K2TeBr6 (P21/c): calculated and measured properties

### Band gap
| source | value | notes |
|---|---|---|
| PBE | 2.38 eV | calculated |
| measured | 2.17 eV | optical gap, optical |

### Volume
| source | value | notes |
|---|---|---|
| PBE | 37.55 Å³/atom | calculated |
| measured | 33.61 Å³/atom | diffraction |